According to r2SCAN, O$_4$Os (C2/c) has a length of lattice vector a of 9.418 Å, a unit cell dimension b of 4.473 Å, a lattice constant c of 8.562 Å and a lattice parameter β of 116.48 °. According to r²SCAN0, CaTa4O11 (P6322) has a high-frequency relative permittivity of 4.16. At the r²SCANh level, B2 NiTi shows a length of lattice vector a of 3.014 Å. Experiment gives it a = 3.015 Å. According to PBE+D3, scheelite-type IKO$_4$ has a high-frequency relative permittivity of 2.78.